Benchmark for NaScS2 (R-3m)

Lattice constant a
- calculated, DFT-r2SCAN: 3.76 Å
- calculated, DFT-HSE06: 3.755 Å
- calculated, DFT-PBEsol: 3.723 Å
- experiment: 3.751 Å (powder diffraction)

Lattice constant c
- calculated, DFT-HSE06: 19.77 Å
- calculated, DFT-PBEsol: 19.65 Å
- calculated, DFT-r2SCAN: 19.65 Å
- experiment: 19.744 Å (powder diffraction)